Calculated properties

crystal, symmetry, case, theory, remark, highest phonon wavenumber at q = 0 (without LO–TO splitting) [cm⁻¹], experimental value
LiScS2, R-3m, "-3% biaxial strain in the (0001) plane, other dimensions held", r2SCAN meta-GGA, without LO-TO splitting, 395, -
ordered Sn0.25Si0.75, #115, +1.5% biaxial strain in the (001) plane, PET-OMat-S (machine-learned potential), without LO-TO splitting, 434, -
Sr2NbSnO6, P4/mmm, -, CHGNet 0.3.0 (machine-learned potential), without LO-TO splitting, 672, -
Lu2Pt8GaSb, #160, -, SevenNet-0 (machine-learned potential), without LO-TO splitting, 250, -
zincblende InSb, -, "+1% uniaxial strain along [111], other dimensions held", PBE+D3, without LO-TO splitting, 168, "unstrained InSb (zincblende, F-43m): highest zone-centre phonon = 179.6 cm⁻¹ (300 K, polarized micro-Raman)"
zinc-blende GaN, F-43m, -, DFT (PBE), without LO-TO splitting, 513, highest zone-centre phonon = 552 cm⁻¹
ordered Sn0.1Ge0.1Si0.8C, #160, -, PET-MAD-S 1.6 (machine-learned potential), without LO-TO splitting, 925, -
Al7P6As, #160, -, DFT-LDA, without LO-TO splitting, 485, -
gray tin (Sn), -, +0.75% biaxial strain in the (001) plane, PET-OMat-S (machine-learned potential), without LO-TO splitting, 176, "Sn (diamond cubic (alpha-Sn), Fd-3m): highest zone-centre phonon = 198 cm⁻¹ (film, 300 K, Raman spectroscopy)"
rhombohedral Ni3S2, -, -, r2SCAN meta-GGA, without LO-TO splitting, 357, highest zone-centre phonon = 351 cm⁻¹ (Raman)
Cu7Ni, Fm-3m, -, EAM (force field), without LO-TO splitting, 287, -
Ni3Sn2Bi2, Cm, -, DFT (PBE), without LO-TO splitting, 209, -
GeBi2Se2Te2, #44, -, PET-OMAD-S (machine-learned potential), without LO-TO splitting, 202, -
Zn2SSe, P-4m2, +1.2% uniaxial strain along [001], DFT (PBE), without LO-TO splitting, 269, -
fluorite-type CoSi2, #225, -2% biaxial strain in the (001) plane, DFT-LDA, without LO-TO splitting, 371, -
SiMoO5, #38, -, PET-OMAD-S (machine-learned potential), without LO-TO splitting, 863, -
TiMo, #65, +1% uniaxial strain along [001], DFT-LDA, without LO-TO splitting, 239, -
NaCuSe, #129, -, PET-OMat-S (machine-learned potential), without LO-TO splitting, 176, -
ordered Ga0.5Al0.5As0.5Sb0.5, #160, "+2% biaxial strain in the (0001) plane, other dimensions held", DFT (PBE), without LO-TO splitting, 330, -
ordered Ga1.5Al0.5NP, #35, +1.2% biaxial strain in the (001) plane, DFT (PBEsol), without LO-TO splitting, 537, -
GeSSe, P3m1, -, r²SCAN+rVV10, without LO-TO splitting, 369, -
HfZr2CN2, P-3m1, -, PET-OMat-S (machine-learned potential), without LO-TO splitting, 589, -
rocksalt YAs, #225, -, PET-OMat-S (machine-learned potential), without LO-TO splitting, 165, -
Lu2Pb2O7, #12, -, SevenNet-l3i5 (machine-learned potential), without LO-TO splitting, 713, -